crystal & symmetry & case & method & calculated smallest valence-to-conduction band gap at the same k-point [eV] & observed \\
\hline
tetragonal BaPbSn$_{2}$O$_{6}$ & I-42m & - & r2SCAN & 1.883 & - \\
monoclinic B$_{2}$NP & Cm & +1.5% biaxial strain in the (001) plane, other dimensions held & HSE06@PBE & 1.975 & - \\
rock-salt RbBr & Fm-3m & -1% uniaxial strain along [001] & HSE06@PBE & 5.461 & unstrained RbBr (rocksalt, Fm-3m): band gap = 7.4 eV \\
AlN & - & -0.5% uniaxial strain along [1-100] & HSE06@PBE & 5.577 & unstrained AlN (2H, P63mc): band gap = 6.2 eV (300 K) \\
rhombohedral Hf$_{3}$Sn$_{3}$N$_{8}$ & R-3m & - & HSE06@PBE & 1.329 & - \\
monoclinic ScSbSe$_{2}$Te & P2/m & - & LDA (VWN) & 0.849 & - \\
orthorhombic HAlO$_{2}$ & Cmc2$_{1}$ & - & HSE06@PBE & 7.228 & - \\
monoclinic Mo$_{4}$Se$_{5}$S$_{3}$ & Cm & +1% uniaxial strain along [010], other dimensions held & HSE06@PBE & 1.897 & - \\
cubic Rb$_{2}$SiF$_{6}$ & - & +0.5% uniaxial strain along [001] & HSE06 & 9.116 & - \\
rhombohedral Sc$_{2}$In$_{2}$GaN$_{5}$ & R3m & - & PBEsol & 1.994 & - \\
hexagonal Cs$_{2}$Pt & P6$_{3}$/mmc & - & PBEsol0 & 3.291 & - \\
LiF & - & - & PBEsol & 9.088 & band gap = 13.6 eV (NaCl structure) \\
rhombohedral Hf$_{2}$Zr$_{3}$O$_{10}$ & R-3m & at 6 GPa & LDA & 3.711 & - \\
Ga3Al3Sb3Bi2As & Cm & at 6 GPa & PBE & 0.586 & - \\
monoclinic SnGeSiN$_{4}$ & Pm & - & HSE06@PBE & 2.885 & - \\
tetragonal HfO$_{2}$ & - & -1.2% uniaxial strain along [001] & HSE06@PBE & 6.466 & unstrained HfO2 (phase not stated): smallest direct gap = 5.9 eV \\
α-PbO2-type GeO$_{2}$ & - & - & HSEsol & 3.755 & GeO2 (rutile, P42/mnm): optical gap = 5.35 eV (direct-allowed transition) \\
orthorhombic BaAg$_{2}$SnS$_{4}$ & I222 & +0.5% biaxial strain in the (001) plane & PBE0@PBE & 2.783 & - \\
HfSnO4 & Cmmm & +1% biaxial strain in the (001) plane & r2SCAN & 2.943 & - \\
trigonal Cd$_{4}$Zn$_{2}$S$_{5}$Te & P3m1 & at 0.5 GPa & vdW-DF-cx+U & 0.336 & - \\
SnSSe & - & 2D form, +1.2% biaxial strain in its plane & PBEsol & 1.362 & - \\
monoclinic ScGaAl$_{2}$N$_{4}$ & Pm & +2.25% uniaxial strain along [010] & PBEsol & 3.018 & - \\
GeSi3 & Pmma & - & HSEsol & 1.122 & - \\
zincblende BN & - & at 4.5 GPa & PBEsol & 8.866 & BN (hexagonal layered, P63/mmc): smallest direct gap = 6.36 eV (film, 300 K, photocurrent excitation spectroscopy) \\